magnesium dibromide (P-3m1) by PET-MAD (a learned potential that was trained on r2SCAN), at its own relaxed structure and not DFT's => formation energy -1.7 eV per atom [lab value: formation enthalpy = -524 kJ/mol (298 K)]
D03 trimanganese silicide by HSE06+D3 => net magnetic moment 0.9 μB per atom
Cd6Yb (I23) by HSEsol => formation energy -0.2 eV per atom
CsSe3YZn (Cmcm) by r2SCANh => volume 31 Å³ per atom [lab value: volume = 29.82 Å³/atom (153 K, diffraction)]
aluminum chloride oxide (Pmmn) by DFT (PBE) => formation energy -2.4 eV per atom [lab value: formation enthalpy = -794.8 kJ/mol (powder, 298 K, solution calorimetry)]
CaF2 (Fm-3m) by MS2 => lattice constant a 5.448 Å [lab value: a = 5.45 Å]
bixbyite diindium trioxide by HSEsol => bulk modulus 183 GPa [lab value: bulk modulus = 184 GPa (powder, synchrotron XRD in diamond anvil cell at room temperature)]
CdI2-type cobaltous bromide by LAK => elastic constant C33 26.3 GPa, elastic constant C44 4.3 GPa, elastic constant C66 17.6 GPa
elemental rhodium (Fm-3m) by DFT (PBE) => volume 14 Å³ per atom [lab value: volume = 13.75 Å³/atom (diffraction)]
trinickel tellurate (R3) by vdW-DF-cx => formation energy -0.9 eV per atom [lab value: formation enthalpy = -1265 kJ/mol, or -1.311 eV/atom (powder, 298 K, transpiration vapour pressure)]
dipotassium magnesium dicarbonate (R-3m) by revTPSS => lattice constant a 5.176 Å, lattice constant c 17.489 Å [lab value: a = 5.154, c = 17.288 Å (single crystal, synchrotron single-crystal XRD)]
CaB3O3(OH)5·4H2O (P21/c) by LAK => isotropic shear modulus 14.9 GPa, isotropic Young's modulus 38.9 GPa, isotropic Poisson's ratio 0.309, elastic constant C11 59.3 GPa, elastic constant C12 20.4 GPa, elastic constant C13 25.0 GPa
CsSmCdSe3 (Cmcm) by optB88-vdW => lattice constant a 4.333 Å, lattice constant b 15.849 Å, lattice constant c 11.274 Å [lab value: a = 4.3, b = 15.779, c = 11.201 Å (153 K, diffraction, on the paper's own axes)]
delafossite copper indium oxide (R-3m) by revPBE+D3 (remark: the highest polar mode's) => TO phonon at Γ 598 cm⁻¹
GaNTi2 (P63/mmc) by vdW-DF-cx => isotropic shear modulus 116 GPa, isotropic Young's modulus 284 GPa, isotropic Poisson's ratio 0.221, elastic constant C11 318 GPa, elastic constant C12 85.6 GPa, elastic constant C13 107 GPa
KS4SiYb (P21) by HSE06+D3 => lattice constant a 6.240 Å, lattice constant b 6.449 Å, lattice constant c 8.340 Å, cell angle β 108.24 degrees [lab value: a = 6.316, b = 6.557, c = 8.571 Å (single crystal, 298 K, single-crystal X-ray diffraction, on the paper's own axes)]